First-principles data

Compound; Space group; System; expt.; Method; Remark; Result
InB2N3; R32; -; -; r²SCAN+D3(BJ); doubtful; c-axis lattice parameter 29.72 Å
BaSrTi2O6; P4/mmm; -2.4% uniaxial strain along [100]; -; r²SCAN; -; "c-axis lattice parameter 3.974 Å; D_calc 5.681 g cm⁻³; nearest-neighbor distance averaged over all atoms 2.117 Å; d_min(Ba–first shell) 2.728 Å; longest Ba bond length in the first coordination shell 2.810 Å; ⟨ε⊥⟩ 0.576 %"
hexagonal Ta5P6; P6_3/mcm; +2.25% biaxial strain in the (10-10) plane; -; GGA-PBEsol; -; "c-axis lattice parameter 11.87 Å; D_calc 9.794 g cm⁻³; nearest-neighbor distance averaged over all atoms 2.498 Å; d_min(Ta–first shell) 2.496 Å; longest Ta bond length in the first coordination shell 2.596 Å; strain perpendicular to the (10-10) plane -1.468 %"
trigonal TaHfVS6; P3m1; +2% uniaxial strain along [1-100]; -; PBE+D3(BJ); -; "c-axis lattice parameter 16.89 Å; D_calc 5.843 g cm⁻³; nearest-neighbor distance averaged over all atoms 2.454 Å; d_min(V–first shell) 2.385 Å; longest V bond length in the first coordination shell 2.411 Å; ⟨ε⊥⟩ -0.351 %"
rhombohedral MnCs4As2Cl12; R-3m; +0.75% uniaxial strain along [1-100]; -; GGA-PBEsol; -; "c-axis lattice parameter 35.42 Å; D_calc 3.542 g cm⁻³; nearest-neighbor distance averaged over all atoms 2.646 Å; d_min(Cl–first shell) 2.334 Å; longest Cl bond length in the first coordination shell 2.734 Å; ⟨ε⊥⟩ -0.170 %"
rhombohedral TaTe2; R-3m; +1.5% uniaxial strain along [11-20]; unstrained TaTe2 (rhombohedral, R-3m): density 9.4 g/cm³; PBE+D3(BJ); -; "c-axis lattice parameter 20.50 Å; D_calc 9.245 g cm⁻³; nearest-neighbor distance averaged over all atoms 2.788 Å; d_min(Te–first shell) 2.788 Å; longest Te bond length in the first coordination shell 2.794 Å; ⟨ε⊥⟩ -0.257 %"
rhombohedral CsGeCl3; R3m; -; -; GGA-PBEsol; doubtful; c-axis lattice parameter 9.197 Å
Hf3SiNb2N6; P-3m1; +1% uniaxial strain along [11-20]; -; GGA-PBEsol; -; "c-axis lattice parameter 15.46 Å; D_calc 10.91 g cm⁻³; nearest-neighbor distance averaged over all atoms 2.134 Å; d_min(Si–first shell) 2.021 Å; longest Si bond length in the first coordination shell 2.048 Å; ⟨ε⊥⟩ -0.291 %"
tetragonal AlScN2; P4/mmm; +1.6% biaxial strain in the (100) plane; -; GGA-PBEsol; -; "c-axis lattice parameter 4.379 Å; D_calc 4.079 g cm⁻³; nearest-neighbor distance averaged over all atoms 2.156 Å; d_min(Sc–first shell) 2.156 Å; longest Sc bond length in the first coordination shell 2.189 Å; strain perpendicular to the (100) plane -0.601 %"
KYS2; R-3m; +3% uniaxial strain along [1-100]; unstrained KYS2 (R-3m): a = 4.022, c = 21.884 Å (293 K, diffraction); GGA-PBE; -; "c-axis lattice parameter 21.94 Å; D_calc 2.999 g cm⁻³; nearest-neighbor distance averaged over all atoms 2.883 Å; d_min(K–first shell) 3.217 Å; longest K bond length in the first coordination shell 3.241 Å; ⟨ε⊥⟩ -0.678 %"
Sr2TiNbO6; I4/m; -2% uniaxial strain along [100]; -; r²SCAN; -; "c-axis lattice parameter 8.015 Å; D_calc 5.502 g cm⁻³; nearest-neighbor distance averaged over all atoms 2.114 Å; d_min(Sr–first shell) 2.656 Å; longest Sr bond length in the first coordination shell 2.972 Å; ⟨ε⊥⟩ 0.526 %"
tetragonal Ti3Hf2N5; I4/mmm; +1.5% uniaxial strain along [100]; -; GGA-PBEsol; -; "c-axis lattice parameter 21.60 Å; D_calc 9.184 g cm⁻³; nearest-neighbor distance averaged over all atoms 2.099 Å; d_min(Ti–first shell) 2.033 Å; longest Ti bond length in the first coordination shell 2.237 Å; ⟨ε⊥⟩ -0.371 %"
hexagonal Pb3CuZr5; P6_3/mcm; -0.5% biaxial strain in the (10-10) plane; -; GGA-PBE; -; "c-axis lattice parameter 5.926 Å; D_calc 9.589 g cm⁻³; nearest-neighbor distance averaged over all atoms 2.857 Å; d_min(Pb–first shell) 2.986 Å; longest Pb bond length in the first coordination shell 3.709 Å; strain perpendicular to the (10-10) plane 0.320 %"
rhombohedral SnPb4S4Te; R3m; +1.5% uniaxial strain along [010]; -; GGA-PBEsol; -; "c-axis lattice parameter 51.37 Å; D_calc 7.453 g cm⁻³; nearest-neighbor distance averaged over all atoms 2.947 Å; d_min(S–first shell) 2.863 Å; longest S bond length in the first coordination shell 2.984 Å; ⟨ε⊥⟩ -0.503 %"
CaMoS2Cl; I-4m2; +1.5% uniaxial strain along [100]; -; DFT-LDA; -; "c-axis lattice parameter 15.54 Å; D_calc 3.416 g cm⁻³; nearest-neighbor distance averaged over all atoms 2.437 Å; d_min(S–first shell) 2.259 Å; longest S bond length in the first coordination shell 2.269 Å; ⟨ε⊥⟩ -0.430 %"
tetragonal CuNi4Co3; P4mm; -2% uniaxial strain along [100]; -; GGA-PBE; -; "c-axis lattice parameter 14.41 Å; D_calc 9.034 g cm⁻³; nearest-neighbor distance averaged over all atoms 2.440 Å; d_min(Co–first shell) 2.440 Å; longest Co bond length in the first coordination shell 2.575 Å; ⟨ε⊥⟩ 0.572 %"
tetragonal NiPd2PtSi2; P-4m2; -1.5% biaxial strain in the (100) plane; -; GGA-PBEsol; -; "c-axis lattice parameter 5.422 Å; D_calc 10.10 g cm⁻³; nearest-neighbor distance averaged over all atoms 2.378 Å; d_min(Pd–first shell) 2.358 Å; longest Pd bond length in the first coordination shell 2.816 Å; strain perpendicular to the (100) plane 1.667 %"
PtCu3; R-3m; -; -; GGA-PBEsol; doubtful; c-axis lattice parameter 24.99 Å
tetragonal HfTiCN; P4/mmm; -2.4% biaxial strain in the (100) plane; -; r²SCAN; -; "c-axis lattice parameter 4.288 Å; D_calc 9.809 g cm⁻³; nearest-neighbor distance averaged over all atoms 2.144 Å; d_min(Hf–first shell) 2.144 Å; longest Hf bond length in the first coordination shell 2.233 Å; strain perpendicular to the (100) plane 1.345 %"
tetragonal MoCrO6; P4mm; -; -; GGA-PBE; doubtful; c-axis lattice parameter 4.581 Å
tetragonal Cd5S2Se2Te; I-4m2; -0.75% biaxial strain in the (100) plane; -; GGA-PBEsol; -; "c-axis lattice parameter 29.96 Å; D_calc 5.466 g cm⁻³; nearest-neighbor distance averaged over all atoms 2.592 Å; d_min(S–first shell) 2.542 Å; longest S bond length in the first coordination shell 2.552 Å; strain perpendicular to the (100) plane 0.756 %"
tetragonal Co6NbTa; P4/mmm; -1% uniaxial strain along [100]; -; GGA-PBEsol; -; "c-axis lattice parameter 7.194 Å; D_calc 11.35 g cm⁻³; nearest-neighbor distance averaged over all atoms 2.525 Å; d_min(Ta–first shell) 2.527 Å; longest Ta bond length in the first coordination shell 2.545 Å; ⟨ε⊥⟩ 0.330 %"
tetragonal MnNaP; P4/nmm; -0.5% biaxial strain in the (100) plane; unstrained MnNaP (Cu2Sb type, P4/nmm): density 3.13 g/cm³ (measured density); GGA-PBEsol; -; "c-axis lattice parameter 6.990 Å; D_calc 3.765 g cm⁻³; nearest-neighbor distance averaged over all atoms 2.468 Å; d_min(Na–first shell) 2.875 Å; longest Na bond length in the first coordination shell 3.308 Å; strain perpendicular to the (100) plane 0.492 %"
rhombohedral Sb; R-3m; -1% biaxial strain in the (10-10) plane; "unstrained Sb (hexagonal, R-3m): density 6.69 g/cm³ (293 K); unstrained Sb (rhombohedral, R-3m): a = 4.31, c = 11.25 Å"; GGA-PBE; -; "c-axis lattice parameter 11.36 Å; D_calc 6.445 g cm⁻³; nearest-neighbor distance averaged over all atoms 2.945 Å; d_min(Sb–first shell) 2.945 Å; longest Sb bond length in the first coordination shell 2.966 Å; strain perpendicular to the (10-10) plane 0.772 %"